Calculated properties

* ZnSiPAs [R3m, no. 160]: LDA density of states within about 0.2 eV of the Fermi energy 0.063 states/eV per atom
* Sr3AsBr3 [Pm-3m, no. 221]: r2SCAN volume per atom 35.0 Å3/atom
* theta-Al2O3 [C2/m], (100) surface, 22.9 Å film: r2SCAN (remark: doubtful: it includes the strain energy of another functional's geometry) surface energy σ 0.83 J m-2 [observed: Al2O3 (phase not stated): mean surface energy = 0.905 J/m² (polycrystal)]
* Au6Cu [R-3m, no. 166], neutral antisite Au on the Cu sublattice (AuCu), 28-atom cell: PBE average outward displacement of the defect's nearest neighbors 0.048 angstrom, greatest distance moved by any host atom 0.105 angstrom
* RuPdSi4 [R-3m], neutral H interstitial, 24-atom cell, from the pure elements: LDA (remark: doubtful: it includes the strain energy of another functional's geometry) ΔEf 0.02 eV
* BiSbS3, Pb dopant on a Bi site (PbBi) in a sheet, 1 in 4: PBE workfunction 6.04 eV
* TiPtSi2 [Pm, no. 6], Ag dopant on a Pt site (AgPt) (site 2 of 4), 1 in 8: r2SCAN (remark: doubtful: it includes the strain energy of another functional's geometry) substitution energy 1.97 eV
* SiCO4 [C2221, no. 20], (110)-oriented surface, 13.3 Å film: PBE+D3(BJ) valence band maximum below the vacuum level 8.14 eV
* ZrNb3B8 [P6/mmm, no. 191]: PBEsol formation energy from the elements -0.86 eV per atom
* PdCd3, thin (111)-oriented layer, about 7 Å thick: WC density of states within about 0.2 eV of the Fermi energy 0.446 states/eV per atom
* ordered In0.5Al0.5As0.75P0.25 [Fmm2, no. 42], Hg dopant on an In site (HgIn), 25% Hg: PBE calculated largest energy gap near the Fermi level 0.387 eV, calculated energy of the lowest unoccupied state relative to the highest occupied state 0.000 eV
* ScZn3 [P63/mmc, no. 194], (0001)-oriented surface, 4.3 Å film: PET-OMAD-S (machine-learned potential) surface energy σ 1.27 J m-2
* BiSbSeTe2 [R3m, no. 160], two-dimensional (2D) nanosheet, 3 layers: PBE+D3(BJ) (remark: doubtful) valence band maximum below the vacuum level 4.42 eV
* ordered InTe0.25Se0.25S0.5 [Pm, no. 6], two-dimensional (2D) nanosheet, 2 layers: rev-vdW-DF2 directionally averaged hole effective mass (harmonic mean) 2.487 mₑ
* Hf5NbCN5 [P3m1, no. 156], Zr dopant on a Hf site (ZrHf) (site 4 of 5), 1 in 15: PBE density of states within about 0.4 eV of the Fermi energy 0.301 states/eV per atom
* GeTiO3 [R-3]: rev-vdW-DF2 lattice parameter a 5.011 angstrom, unit-cell edge length c 19.61 angstrom, ρ_calc 3.938 g/cm3, ⟨dNN⟩ 1.927 angstrom, average layer spacing d_avg 6.536 angstrom
* Hf3W3C5N [P31m, no. 157]: r2SCAN volume per atom 11.4 Å3/atom
* HInO2 [Pmn21], (100) surface, 6.7 Å film: PBE0@PBE calculated smallest direct gap 4.125 eV [observed: HInO2 (Pmn21): optical gap = 3.7 eV (at an unstated temperature, by diffuse reflectance, on a powder)]
* BiInSe3, neutral Se vacancy (next to 3 Bi and 3 In) in a sheet, 35-atom cell: PBEsol calculated largest energy gap near the Fermi level 0.658 eV, calculated energy of the lowest unoccupied state relative to the highest occupied state 0.658 eV
* HfPt2SSe5 [Cm, no. 8], two-dimensional (2D) nanosheet, 1 layer: HSE06@PBE (remark: doubtful) valence band maximum below the vacuum level 5.87 eV
* MgZnBr4 [C2/m]: GLLB-SC (remark: doubtful) CBM effective mass 0.72 mₑ
* In3GaSe4 [Pm]: r2SCAN+D3(BJ) directionally averaged hole effective mass (harmonic mean) 0.199 mₑ
* tetragonal SnO, two-dimensional (2D) nanosheet, 2 layers: PBE+D3(BJ) cleaving energy 0.57 J m-2
* Mg2Cd4Te5S [Cm, no. 8]: r2SCAN volume per atom 32.7 Å3/atom